CaCrLaO6Ti (space group Pc, No. 7) | r²SCAN+U | bulk modulus 191 GPa
(010) La3OZn surface (space group Cmcm, No. 63) | r²SCAN+rVV10 | work function 2.97 eV
La6MoO12 (space group R-3, No. 148) | HSE06 hybrid DFT | theoretical least direct gap 3.72 eV
(100) Sc4Se3Si surface (space group I4/mmm, No. 139) | r2SCAN meta-GGA | work function 3.26 eV
(0001) rhombohedral aluminum carbide surface | band alignment in G0W0 (on r²SCAN's bands) | ionisation energy by G0W0 5.00 eV | electron affinity by G0W0 at the most stable face 2.60 eV
MgTe (space group F-43m), Sb on Te's site | r²SCAN+rVV10, against HSE06's band edges | defect's deepest level, from the nearer band edge 1.22 eV | defect's donor level, below the conduction-band bottom 2.84 eV | dopant acceptor level above the valence-band top 1.22 eV
IO5Sm (space group C2/c, No. 15) | r2SCAN meta-GGA | density 5.92 g/cm³ | energy above competing phases 47 meV/atom
double perovskite Ca2NiO6W, neutral Ni-site vacancy (V_Ni) | r²SCAN+U | change of the net moment by a vacancy 0.00 μB
Cl6Cs3Mn (space group I4/mmm, No. 139) | r²SCAN+U+rVV10 | density 3.18 g/cm³ | energy above competing phases 77 meV/atom
Mg3CdS4 (space group P-43m), (331) surface | r2SCAN meta-GGA | surface energy 0.80 J/m²
Pd3S2Tl2 (space group R-3m, No. 166) | r2SCAN meta-GGA (remark: on (0001)) | potential of zero charge in r2SCAN -0.15 V | double layer's capacitance in r2SCAN 13.9 μF/cm²
Ge3Si3V10 (space group Fmm2, No. 42) | r2SCAN meta-GGA | energy of formation -0.54 eV per atom
cadmium disulfate (space group P21/c, No. 14) | r2SCAN meta-GGA | shear modulus 15 GPa | Young's modulus 36 GPa
CdSe3Zn2 (space group Cc, No. 9) | r²SCAN+rVV10 | density 5.48 g/cm³ | energy above competing phases 7 meV/atom | cohesive energy 2.92 eV/atom
Ba2Se4Ti (space group P21/m, No. 11) | HSEsol | theoretical least direct gap 2.66 eV | theoretical band gap with spin-orbit coupling 2.63 eV | density 4.99 g/cm³ | energy above competing phases -13 meV/atom
(221) B6Ir3Lu2 surface (space group Cmmm, No. 65) | r2SCAN meta-GGA | surface energy 2.00 J/m²
Bi2Ca2O5 (space group P-1, No. 2) | HSE06 hybrid DFT | energy of formation -1.98 eV per atom
O6SbScSr2 (space group P21/c, No. 14) | HSE06 hybrid DFT (remark: without LO-TO splitting) | top optical phonon 789 cm⁻¹
In2AsSe (space group P4/mmm) | r²SCAN+rVV10 | energy of formation -0.43 eV per atom
(102) orthorhombic molybdenum digermanide surface | RPBE | surface energy 1.30 J/m²
(101) C8O4Se2 surface (space group Pnnm, No. 58) | r²SCAN+rVV10 | surface energy 0.14 J/m²
Cu2GeHgSe2Te2 (space group C2, No. 5) | HSE06+D3 | theoretical least direct gap 0.58 eV | theoretical band gap with spin-orbit coupling 0.45 eV | density 6.82 g/cm³ | energy above competing phases 9 meV/atom
FHfN (space group P21/c, No. 14) | r2SCAN meta-GGA | density 9.49 g/cm³ | energy above competing phases -56 meV/atom | cohesive energy 6.89 eV/atom
NaCuTiS3 (space group Pnma) | r²SCAN, harmonic | lowest optical phonon at Γ (negative if imaginary) by r2SCAN 24 cm⁻¹ | highest phonon at Γ without the LO shift by r2SCAN 384 cm⁻¹ | lowest phonon among the waves that double the cell (negative if imaginary) by r2SCAN 17 cm⁻¹ | most imaginary phonon (negative, or 0 if there is none) by r2SCAN 0 cm⁻¹ | top of the phonon spectrum by r2SCAN 384 cm⁻¹ | mean phonon frequency by r2SCAN 201 cm⁻¹
MgO3Sn2 (space group R-3, No. 148) | r2SCAN meta-GGA | electronic permittivity by r2SCAN 4.31
Lu2SeS2 (space group Immm) | HSE06 hybrid DFT | theoretical least direct gap 3.23 eV | theoretical band gap with spin-orbit coupling 2.54 eV
C3Mo2Zr2 (space group C2/m, No. 12) | r2SCAN meta-GGA | net moment 0.00 μB per atom
(121) Co4Mn surface (space group I4/m, No. 87) | r2SCAN meta-GGA | adsorption energy of O by r2SCAN -0.622 eV
AlCa2MnO5 (space group Ima2, No. 46) | r2SCAN meta-GGA | energy of formation -2.98 eV per atom
α-TeO2 (space group P41212) | r2SCAN meta-GGA | volume 15.1 Å³ per atom [experimental value: volume 14.66 Å³/atom (diffraction)]
As4TiZr3 (space group P3m1, No. 156) | r2SCAN meta-GGA | volume 19.7 Å³ per atom
CuGePSe (space group Pca21, No. 29) | r2SCAN meta-GGA | bulk modulus 77 GPa